Compound, Symmetry, Case, Method, Remark, Result, observed
α-MoTe₂, -, +2% (0001) biaxial strain, r²SCAN+rVV10, -, out-of-plane strain normal to (0001) -1.048 %, -
Ra2LaRuO6, Fm-3m, -, PBEsol, not the ground state; without LO-TO splitting, highest Γ-point phonon frequency 734 cm^-1, -
trigonal TaTiN, P3̄m1, -, PBEsol, -, (ρλ)_ab 21.20 10⁻¹⁶ Ω m²; c-axis resistivity–mean free path product 18.63 10⁻¹⁶ Ω m²; Voigt-Reuss-Hill Poisson ratio ν_VRH 0.265; polycrystalline longitudinal elastic wave velocity v_l 6.297 km s⁻¹; transverse sound velocity v_t of the polycrystalline aggregate 3.560 km s⁻¹; Θ_D (elastic) 506.1 K, -
trigonal GaPbIO₆, P312, +1% (0001) biaxial strain, LDA, -, calculated min. direct gap 1.970 eV, -
monoclinic BiSb₃STe₅, Pm, "[001] axis strained by +2.4%, remaining dimensions unchanged", rVV10, -, E(ε) − E(0) 2.220 meV per atom; uniaxial stress σ (positive in tension) 0.824 GPa, -
tetragonal Rh₂CuAl, P4/mmm, -, r2SCAN, -, ρ(300 K) 14 uOhm cm, -
orthorhombic Sc₂Si, Cmcm, -, HSE06, doubtful: it includes the strain energy of another functional's geometry, enthalpy of formation -0.7 eV atom⁻¹, -
trigonal Hf₃Zr₂SSe₉, P3m1, -, HSE06, -, calculated min. direct gap 1.822 eV, -
cubic ZrV₄Hf, F4̄3m, at the lattice parameters of ZrV₄W, PET-MAD-S 1.6 (machine-learned potential), without LO-TO splitting, highest Γ-point phonon frequency 204 cm^-1, -
monoclinic Cd₄S₃Se, Cm, -, PET-OMat-S (machine-learned potential), -, enthalpy of formation -0.6 eV atom⁻¹, -
tetragonal BaFe₂SbAs, I4mm, at the lattice parameters of BaMn₂SbAs, PBEsol+DMFT, -, largest screened d-shell local moment in the paramagnetic phase 0.823 μ_B; largest unscreened (instantaneous) d-shell local moment 1.954 μ_B; quasiparticle mass enhancement 2.014, -
trigonal MgScCuP₂, P3m1, -, r2SCAN, -, enthalpy of formation -1.0 eV atom⁻¹, -
TaRu, P4/nmm, -, r2SCAN, -, e-ph resistivity at 300 K (I ∥ ab) 25.00 uOhm cm; 300 K lattice-scattering resistivity along c 57.25 uOhm cm; λ_e-ph 0.710; electron mean free path at 300 K 4.429 nm, -
Li2SnGeSe3S, Cm, +1.6% biaxial strain in the (100) plane, HSE06, -, calculated band gap 2.2 eV, -
tetragonal Sc₂RuCd₂, I4/mmm, -, rev-vdW-DF2, -, volume 20 Å³ per atom, -
zinc-blende AlAs, F4̄3m, +1% (111) biaxial strain, DSH, -, calculated min. direct gap 2.856 eV, unstrained AlAs (F-43m): smallest direct gap = 3.0 eV (300 K)
trigonal GaAl₂PAs₂, P3m1, +2.4% (0001) biaxial strain, ωB97X, -, calculated min. direct gap 6.226 eV; E(ε) − E(0) 14.14 meV per atom; average in-plane stress (tensile positive) 4.466 GPa, -
tetragonal Nb₂VSi₂, P4/mbm, -, PBEsol, -, elastic tensor component C33 314.5 GPa; elastic tensor component C44 156.6 GPa; Voigt-Reuss-Hill Poisson ratio ν_VRH 0.242; polycrystalline longitudinal elastic wave velocity v_l 7.543 km s⁻¹; transverse sound velocity v_t of the polycrystalline aggregate 4.401 km s⁻¹; Θ_D (elastic) 592.5 K, -
half-Heusler ScAuSn, -, at p = 8 GPa, PBEsol, -, calculated band gap 0.2 eV, -
monoclinic BaAg₂SiSe₂Te₂, C2, -, HSE12s, doubtful, calculated min. direct gap 1.437 eV; hole effective mass m_h* harmonically averaged over directions 0.402 m_0; G_VRH 12.75 GPa; aggregate Young's modulus Y (VRH) 34.12 GPa; Voigt-Reuss-Hill Poisson ratio ν_VRH 0.338; polycrystalline longitudinal elastic wave velocity v_l 3.052 km s⁻¹, -
orthorhombic HfGeO₄, Pmn2₁, -, r2SCAN, -, calculated band gap 2.8 eV, -
cubic spinel CdIn₂O₄, -, -1.2% (111) biaxial strain, MACE-MPA-0 (machine-learned potential), -, lowest optical phonon frequency at Γ (imaginary shown as negative) 76.45 cm^-1, -
orthorhombic TiO₂, Pna2₁, uniaxially strained by -1% along [010], HSE06, -, calculated min. direct gap 4.956 eV, "unstrained TiO2 (anatase, I41/amd): smallest direct gap = 3.98 eV (experiment quoted from earlier work)"
trigonal Al₃P₂As, P3m1, +1.5% (0001) biaxial strain, r2SCAN, -, volume 22 Å³ per atom, -